Calculated properties

TiSn3S4Te4 in R3m by GGA-PBEsol -> average DOS within approximately ±0.4 eV of the Fermi level 0.411 states/eV per atom
InCuAg2 in No. 156 by GGA-PBEsol -> second-order elastic constant C13 76.22 GPa, second-order elastic constant C33 158.1 GPa, second-order elastic constant C44 28.98 GPa, Voigt-Reuss-Hill Poisson ratio ν_VRH 0.385, longitudinal wave velocity of the polycrystalline aggregate 3.716 km s⁻¹, v_t (polycrystal) 1.606 km s⁻¹
CsRbO6Cl2 in R3m by DFT-LDA -> calculated band-gap energy 5.2 eV
WGe2 (tungsten digermanide) in No. 139, Bi dopant on a Ge site, sublattice concentration 1/18 by r²SCAN -> substitution energy 2.7 eV
Co3S4 (tricobalt tetrasulfide) in No. 141, Mg dopant on a Co site (6-fold site), sublattice concentration 1/12 by r²SCAN (remark: doubtful: the cells may differ in a second way, such as a distortion that only some of them made, so their differences needn't come from the stated change) -> substitution energy -0.6 eV
AlCrTiC in No. 164, (10-10) surface, 12.8-Å-thick slab by r²SCAN (remark: doubtful) -> E_vac − E_F 3.7 eV
GaIn3Se3S in No. 8, 2D sheet, 2-layer by HSE06@PBE -> calculated lowest direct bandgap 1.833 eV
ordered CdS0.5Te0.5 in No. 156 by HSE -> calculated band-gap energy 1.0 eV
TiHfSr2O6 in No. 87, (100) surface, 11.3-Å-thick slab by GGA-PBE -> E_surf 1.0 J/m2
Sn2AlAu in No. 164 by MACE-MPA-0 (machine-learned potential) -> volume per atom 24 Å³ per atom
ordered In0.5Al0.5N in No. 156, (11-20) surface, 6.6-Å-thick slab by GGA-PBEsol -> calculated band-gap energy 1.2 eV; vs experiment: In0.5Al0.5N (alloy, wurtzite, P63mc): optical gap 2.56 eV (film, sputtered on sapphire, degenerate n-type 10^20-10^21 cm-3, Burstein-Moss shifted)
hexagonal Gd2O3 in P-3m1, (0001) surface, 17.5 Å film by GGA-PBEsol -> electron affinity χ 2.9 eV; vs experiment: Gd2O3 (Ia-3): electron affinity 2.5 eV
BiP (bismuth phosphide) in No. 160, (11-20) surface, 6.1-Å-thick slab by PW91 (remark: doubtful: it includes the strain energy of another functional's geometry) -> E_surf 0.5 J/m2
B2 TiFe, neutral Ti vacancy, 32-site supercell, μ_Ti at the Ti-rich limit by GGA-PBEsol -> formation energy E_f 4.1 eV
zincblende gallium arsenide in No. 216, (110) surface, 4.1-Å-thick slab by PBE0@PBE -> ionisation energy 6.0 eV; vs experiment: ionisation energy 5.47 eV ((110) face)
CuCo6 in No. 166 by EAM (force field) (remark: without LO-TO splitting) -> highest Γ-point phonon frequency 307 cm-1
MoAl5 in P-1, Zn substituting for Al (next to 9 Al and 3 Mo), 1 in 30 by GGA-PBE -> substitution energy 0.2 eV
Ga4In2SeS5, neutral Ga vacancy (site 3 of 4) in a sheet, 36-atom supercell by GGA-PBE (remark: doubtful) -> E_vac − E_F 5.8 eV
AlGa2N3 in No. 156 by GGA-PBEsol -> calculated lowest direct bandgap 2.302 eV; vs experiment: AlGa2N3 (alloy, P63mc): band gap 4.09 eV (film, photoluminescence peak)
Hg3Cd2ZnS3Te3 in No. 8, (010) surface, 19.5-Å-thick slab by GGA-PBEsol -> ionisation energy 5.2 eV
GaP, (110) film, about 10 Å thick by HSE06@PBE -> calculated band-gap energy 1.6 eV
AgTi2 in No. 139, (001) surface, 17.9-Å-thick slab by EAM (force field) -> E_surf 1.7 J/m2
Al2GaIn2As5 in No. 8, (010) surface, 6.3-Å-thick slab by GGA-PBE -> ionisation energy 5.1 eV
W (tungsten), film with its surfaces parallel to the (001) planes, thickness of about 8 Å, with substitution of the outermost W by In by RPBE -> average DOS within approximately ±0.2 eV of the Fermi level 0.557 states/eV per atom